{"compound": "C3TaTi5", "space_group": "C2/m", "system": "(1 0 0)-oriented surface", "method": "r2SCAN", "remark": "on the Ti4Ta2C3 side of (100), with the saddle 0.28 eV below the gas", "energy barrier for dissociating gaseous H2 on the surface (r²SCAN) [eV]": 0}
{"compound": "AlCuSTe", "space_group": "Cc", "method": "r²SCAN+rVV10", "mass per unit volume [g/cc]": 4.68, "energy relative to the most stable decomposition products [meV atom⁻¹]": 43, "E_coh per atom [eV atom⁻¹]": 4.00}
{"compound": "Ge2Ni2Sr", "space_group": "I4/mmm", "method": "r2SCAN", "heat of formation [eV atom⁻¹]": -0.52}
{"compound": "BaO6SnSrZr", "space_group": "F-43m", "system": "(3 1 1)-oriented surface", "method": "r2SCAN", "surface energy [J/m^2]": 1.58}
{"compound": "GeNi7Si16", "space_group": "Fm-3m", "method": "r2SCAN", "magnetization M [μB/atom]": 0.00}
{"compound": "Ti2FeRu4RhB2", "space_group": "P4/mbm", "method": "r2SCAN", "calculated band gap [eV]": 0.00}
{"compound": "AsBr2Er2", "space_group": "P-3m1", "method": "r²SCAN+D4", "mass per unit volume [g/cc]": 6.90, "energy relative to the most stable decomposition products [meV atom⁻¹]": -63, "density of states at the Fermi level [per eV per atom]": 0.24}
{"compound": "RhRu6Ta5", "space_group": "Immm", "system": "(1 0 0)-oriented surface", "method": "r2SCAN", "electron work function [eV]": 4.66}
{"compound": "Ca2GeO4", "space_group": "Pnma", "method": "HSE06", "cell volume per atom [Å3/atom]": 14.5, "observed": "volume = 14.46 Å³/atom (295 K, diffraction)"}
{"compound": "wurtzite aluminum nitride", "space_group": "P6_3mc", "system": "manganese-for-aluminum substitution (Mn(Al))", "method": "r²SCAN, against HSE06's band edges", "donor energy level below the bottom of the conduction band [eV]": 3.77, "acceptor level above the VBM [eV]": 2.71, "deepest defect level measured from the nearest band edge [eV]": 2.71, "photon energy ħω_max at the maximum of the defect emission band [eV]": 2.11, "classical carrier capture barrier ΔE_b [eV]": 1.42}
{"compound": "Al31Bi16NbSb16", "space_group": "C2", "method": "r²SCAN+rVV10", "remark": "the magnetic order is undecided", "max. atomic moment [μB]": 1.36, "saturation magnetisation μ_0M_s [T]": 0.01, "energy by which FM order is favored over the best competing order [meV per magnetic atom]": 0.0}
{"compound": "AgO48Pb15Zr16", "space_group": "R3", "method": "r²SCANh", "cell volume per atom [Å3/atom]": 14.3}